Compound  Space group  Case  Theory  Remark  Volume [Å³ per atom]  experiment
rh-In₂O₃  -  +0.75% biaxial strain in the (11-20) plane  r2SCAN  -  13  unstrained In2O3 (R-3c): volume = 12.61 Å³/atom (diffraction)
AcScTeO₆  P312  +1% uniaxial strain along [0001]  r2SCANh  -  15  -
IrB2  Pmmn  -  TM  -  9  -
NbAu₂  P6/mmm  at 8 GPa  optB86b-vdW  -  17  NbAu2 (P6/mmm) at ambient pressure: volume = 16.69 Å³/atom (diffraction)
ZrNiCuAl  P63mc  -  LDA  -  14  -
ordered Mg₀.₄Zn₀.₆S₀.₈Te₀.₂  R3m  +0.75% biaxial strain in the (0001) plane  HSE06  -  23  -
Pd₂AuZn₃  P4/mmm  +1% biaxial strain in the (001) plane  vdW-DF3-opt1  -  14  -
KRb₂TlCl₆  R3̄  -  LDA  -  30  -
GeSc2Te4  R3m  -  rVV10  -  31  -
MgBi₂ZrO₆  R3̄  -  SCAN+rVV10  -  13  -
MgScZn₄  Pmmm  -  HSE06  -  17  -
TiPd2  I4/mmm  -3% uniaxial strain along [001]  AM05  -  15  -
AgMg₂GaO₄  I4̄2m  -  PBEsol  -  13  -
NiFe₅  P2/m  -  PET-OMat-S (machine-learned potential)  -  12  -
CsZnSb  F4̄3m  -  LDA  -  32  -
Cu2ZnBr4  I-42m  -  PBEsol  -  24  -
ZnAl₂Se₂S₂  P2  -  LDA+U  -  21  -
CsKLi2O2  Cm  -  HSE06  -  18  -
SiSTe  R3̄m  +1.5% biaxial strain in the (0001) plane  HSE06+D3(BJ)  -  21  -
NaYO₂  P6₃/mmc  +1% uniaxial strain along [11-20]  BLYP  -  15  unstrained NaYO2 (C2/c): volume = 13.62 Å³/atom (diffraction)
Ba4CuAuO4Cl2  C2/m  -  HSE06  -  26  -
MgZrRu₄  F4̄3m  +1% biaxial strain in the (001) plane  HSE06  -  16  -
Zn₄InGaO₇  P6₃/mmc  +2.4% biaxial strain in the (0001) plane  r2SCAN  -  12  -
Ca₂CdZn₂Te₅  I4̄m2  -  r2SCAN  -  36  -
Y₂Mn₃FeAl₄C₂  Fmmm  -  PBEsol  -  14  -
CaBi₂HfO₆  R3  -  BEEF-vdW  -  15  -
LaAuOSe  P4/nmm  -  SevenNet-l3i5 (machine-learned potential)  -  20  -
Hf₃CN₂  P6̄2m  -  r2SCAN  -  12  -
ZrNb₂W₃  P4/mmm  -  PET-MAD-S 1.6 (machine-learned potential)  -  18  -
L12 TiCo₃  -  -2.4% biaxial strain in the (110) plane  MS-B86bl  doubtful  11  unstrained TiCo3 (Pm-3m): volume = 11.80 Å³/atom (diffraction)
TaPd  Pmma  -  rMS-RPBEl  -  16  -
SrCa3O4  Pm-3m  -  PBEsol  -  15  -